According to r2SCAN+D3(BJ), ordered Rb0.5K0.5LiTe in P4mm has a computed minimum direct energy gap of 2.950 eV.

At the HSE06 level, MoNi in Pmma shows a lowest zone-center optical phonon frequency (negative if imaginary) of 52.35 1/cm.

At the vdW-DF3-opt2 level, barium monoaluminate in C2 (remark: doubtful) shows a cell volume per atom of 15.0 A^3/atom. In the lab, BaAl2O4 (P6322) shows a volume of 14.88 Å³/atom (diffraction).

According to r2SCAN, NbRu2Ni in P4/mmm has an a-axis lattice constant of 3.836 Å, a c-axis lattice parameter of 3.721 Å, a crystallographic density Dx of 10.73 g cm⁻³ and a mean distance to the closest neighbouring atom of 2.672 Å.